| crystal | symmetry | system | method | remark | result | experiment |
|---|---|---|---|---|---|---|
| Mg2YB6 | Cmmm | - | revTPSS | doubtful: it includes the strain energy of another functional's geometry | formation energy -0.31 eV/atom | - |
| Mn3PtCo2Sb3 | P3m1 | - | PBE | - | total magnetic moment per atom 1.12 Bohr magnetons per atom | - |
| CoTiSbO6 | P42nm | - | PBE+U | - | total magnetic moment per atom 0.00 Bohr magnetons per atom | - |
| ZrSnSe4 | P-4m2 | - | PBEsol | - | a 4.576 angstrom; c-axis length 6.993 angstrom; density 5.964 g/cm^3; mean nearest-neighbour distance 2.657 angstrom | - |
| SnGeSSe | Pm | +1.5% biaxial strain in the (001) plane | HSE06@PBE | - | calculated Eg 1.33 eV | - |
| MgCO3 | Pnma | - | PBE | - | calculated direct gap Eg,dir 4.554 eV | - |
| In2O3 | P3121 | - | PBEsol | - | average volume per atom 12.2 A^3/atom | In2O3 (R-3c): volume = 12.61 Å³/atom (diffraction) |
| LuScSi2O7 | C2/c | C2 order with 33% unlike pairs | r2SCAN | - | density 4.841 g/cm^3; mean nearest-neighbour distance 1.721 angstrom; a 10.28 angstrom; cell length b 8.699 angstrom; c-axis length 6.657 angstrom; lattice angle β of the conventional cell 116.6 deg | - |
| VWTe4 | - | 2D form | r2SCAN+rVV10 | - | total magnetic moment per atom 0.15 Bohr magnetons per atom | - |
| zinc-blende GaAs | F-43m | +4.5% uniaxial strain along [110] | bond-order (force field) | - | elastic strain energy 14.78 meV per atom; tension-positive uniaxial stress 4.634 GPa | - |
| TaMoS4 | - | 2D form | PBEsol | - | a 3.232 angstrom; cell length b 5.609 angstrom; mean nearest-neighbour distance 2.414 angstrom; separation of the outermost nuclei along the surface normal 3.112 angstrom | - |
| KCr3O8 | C2/m | +2% uniaxial strain along [001] | LDA | - | largest local magnetic moment (spin contribution) 1.710 μB | - |
| TaNbO4 | Cmmm | at 3 GPa | PBEsol | - | density of states within about 0.2 eV of the Fermi energy 0.469 states/eV per atom | - |
| NdZn2Si2 | I4/mmm | at 8 GPa | r2SCAN | - | average volume per atom 16.6 A^3/atom | - |
| D023 MnPd3 | I4/mmm | spins alternating (100) planes | PBE | - | total magnetic moment per atom 0.00 Bohr magnetons per atom | - |
| ZrTi3N4 | P4/mmm | - | PBEsol | - | average volume per atom 10.0 A^3/atom | - |
| Co20In3B6 | Fm-3m | - | PBE | - | a 10.66 angstrom | - |
| Cd2SeTe | P-4m2 | - | GW (G0W0@PBE) | - | calculated Eg 1.11 eV | - |
| cubic PrO2 | - | at 8 GPa | PBEsol+U | - | lowest zone-center optical phonon frequency (negative if imaginary) 283.7 cm^-1 | - |
| Ti3Nb2VN6 | Amm2 | - | PET-OMat-S (machine-learned potential) | - | incompressibility 280 GPa | - |
| SnGeSb4Te8 | P2/m | +1.5% uniaxial strain along [100], other dimensions held | rev-vdW-DF2 | - | mean nearest-neighbour distance 3.040 angstrom; shortest center-to-vertex distance in the Sb coordination polyhedron 3.020 angstrom; longest Sb–neighbour distance in the first coordination sphere 3.269 angstrom | - |
| ZrTiN2 | P4/mmm | - | LDA | - | formation energy -2.33 eV/atom | - |
| Bi2AlFeO6 | R3 | - | PBEsol | not the ground state | a 5.474 angstrom; c-axis length 13.56 angstrom; density 8.451 g/cm^3; mean nearest-neighbour distance 1.996 angstrom; shortest center-to-vertex distance in the Bi coordination polyhedron 2.307 angstrom; longest Bi–neighbour distance in the first coordination sphere 2.458 angstrom | - |
| Pt2GaAl2 | P3m1 | - | PBEsol | - | formation energy -0.87 eV/atom | - |